DFT results

Crystal & Space group & Theory & Result & experiment \\
\hline
orthorhombic TaOF$_3$ (tantalum oxytrifluoride) & Cmcm, orthorhombic & hybrid DFT (HSE06) & theoretical minimum vertical gap between the valence and conduction bands 4.82 eV & - \\
cubic Ba(BH$_4$)$_2$ & Fm$\bar{3}$m, cubic & hybrid DFT (HSE06) & theoretical minimum vertical gap between the valence and conduction bands 6.11 eV & - \\
monoclinic OsP$_2$O & P2$_1$/m, monoclinic & hybrid DFT (HSE06) & theoretical minimum vertical gap between the valence and conduction bands 1.44 eV & - \\
tetragonal AgCaTeF & P4/nmm, tetragonal & hybrid DFT (HSE06) & theoretical minimum vertical gap between the valence and conduction bands 2.25 eV & - \\
orthorhombic K$_2$AuP & Cmcm, orthorhombic & hybrid DFT (HSE06) & theoretical minimum vertical gap between the valence and conduction bands 1.49 eV & - \\
tetragonal CuScOS & P4/nmm, tetragonal & DFT-PBEsol & theoretical minimum vertical gap between the valence and conduction bands 1.51 eV & - \\
palmierite-type strontium orthovanadate & - & hybrid DFT (HSE06) & theoretical minimum vertical gap between the valence and conduction bands 5.48 eV & band gap 3.45 eV (powder, 295 K, UV-visible diffuse reflectance) \\
tetragonal NaTlS$_2$ & I4$_1$/amd, tetragonal & hybrid DFT (HSE06) & theoretical minimum vertical gap between the valence and conduction bands 2.15 eV & - \\
monoclinic Li$_9$Cr$_2$F$_{15}$ & Cm, monoclinic & PBE0 & theoretical minimum vertical gap between the valence and conduction bands 6.72 eV; density 2.98 g/cm³ & - \\
Re3BeAlSi4 & Imm2 & hybrid DFT (HSE06) & theoretical minimum vertical gap between the valence and conduction bands 0.67 eV; density 10.35 g/cm³ & - \\
triclinic RbCO$_2$N$_6$ & P$\bar{1}$, triclinic & hybrid DFT (HSE06) & theoretical minimum vertical gap between the valence and conduction bands 4.28 eV & - \\
cubic Cu$_2$O (dicopper oxide) & Fd$\bar{3}$m, cubic & hybrid DFT (HSE06) & theoretical minimum vertical gap between the valence and conduction bands 2.61 eV; density 3.15 g/cm³; formation energy ΔE$_{cp}$ relative to the most competing phases 72 meV per atom & Cu2O (cuprite, Pn-3m): band gap 2.0 eV, density 5.9 g/cm³ \\
Na2HgTiO4 & Amm2 & r2SCAN+rVV10 & theoretical minimum vertical gap between the valence and conduction bands 1.94 eV & - \\
trigonal RbHg$_2$TaF$_8$ & P$\bar{3}$1c, trigonal & hybrid DFT (HSE06) & theoretical minimum vertical gap between the valence and conduction bands 5.98 eV; theoretical band gap including spin-orbit coupling 5.96 eV; density 4.70 g/cm³; formation energy ΔE$_{cp}$ relative to the most competing phases 64 meV per atom & - \\
K3CuMo2O8 & C2/c & hybrid DFT (HSE06) & theoretical minimum vertical gap between the valence and conduction bands 3.47 eV & - \\
tetragonal NaLi$_2$VO$_4$ & I$\bar{4}$2m, tetragonal & hybrid DFT (HSE06) & theoretical minimum vertical gap between the valence and conduction bands 5.50 eV & - \\